Computed values

rhombohedral LiCoOSe [#160] (1.5 GPa) was studied in PET-OMat-S (machine-learned potential) (remark: without LO-TO splitting), where its highest-frequency Γ mode without LO–TO splitting equals 430 cm^-1.
LaLuIn2O6 [I-42m] was studied in DFT (PBEsol), where its hole conductivity effective mass (directional harmonic mean) equals 0.787 mₑ.
Within DFT-LDA, monoclinic OsIrS4 [#10] (1.5 GPa) is found to have a density of states N(E) averaged over approximately EF ± 0.2 eV of 0.885 states/eV per atom.
Within PET-MAD-S 1.6 (machine-learned potential), trigonal K2PtSi2 [#164] is found to have a formation energy from the elements of -0.07 eV atom⁻¹.
Within revPBE, Ca4ZnO5 [I4/m] is found to have a cell volume per atom of 13.7 Å3/atom.
Within DFT (PBEsol), HfZr2TiSe8 [R3m] (at 4 GPa) is found to have a cell volume per atom of 19.7 Å3/atom.
Within DFT (PBE), tetragonal ordered Ge0.75Sn0.25 [#115] is found to have a density of states N(E) averaged over approximately EF ± 0.2 eV of 0.067 states/eV per atom, a G_Hill of 33.84 GPa, a modulus of elasticity (Hill average) of 83.14 GPa, an elastic stiffness coefficient c11 of 99.47 GPa, an elastic stiffness coefficient c12 of 19.11 GPa and an elastic stiffness coefficient c13 of 34.30 GPa.
ZnGaAlO4 [Imma] (+1% biaxial strain in the (001) plane) was studied in PBE+D4, where its computed lowest direct bandgap equals 3.222 eV.
Within PET-OMat-S (machine-learned potential), InAlAsSb [Pmm2] is found to have a cell volume per atom of 29.7 Å3/atom.
As measured, Mg0.25Zn0.75S (alloy, P63mc) has a band gap of 3.95 eV (film, 300 K, optical transmission). monoclinic ordered Mg0.25Zn0.75S [#8] was studied in DFT (PBEsol), where its computed Eg equals 2.28 eV.
Within r2SCAN meta-GGA, monoclinic HfTiGeSi3 [#5] (under uniaxial strain of -0.5% in the [100] direction) is found to have a density of states N(E) averaged over approximately EF ± 0.2 eV of 0.322 states/eV per atom.
Within r2SCAN meta-GGA, tetragonal GaInB2As4 [#123] is found to have a calculated density of 6.021 g/cc, a mean nearest-neighbour (NN) spacing of 2.490 angstrom, a cell length a of 3.679 angstrom, a length of lattice vector c of 10.31 angstrom and an average nearest-neighbor distance at the 6-coordinate B site of 2.593 angstrom.
Hf5C2N3 [R-3m] (-2.4% biaxial strain in the (0001) plane) was studied in DFT (PBE), where its cell volume per atom equals 11.6 Å3/atom.
rhombohedral GeGa2Te4 [#166] was studied in rSCAN, where its density of states N(E) averaged over approximately EF ± 0.2 eV equals 0.424 states/eV per atom.
trigonal In2ScAlAs4 [#156] was studied in PET-OMat-S (machine-learned potential), where its formation energy from the elements equals -0.42 eV atom⁻¹.
HfSi3C2Ge2 [Cm] was studied in DFT (PBEsol), where its cell volume per atom equals 14.5 Å3/atom.